Crystal & Symmetry & Theory & Average volume per atom [Å3/atom] & experimental value \\
\hline
L12 TiRh$_{3}$ & - & rVV10 & 14.6 & volume = 13.96 Å³/atom (diffraction) \\
LaOs$_{4}$Sb$_{12}$ & Im$\bar{3}$ & r2SCAN+D4 & 23.9 & - \\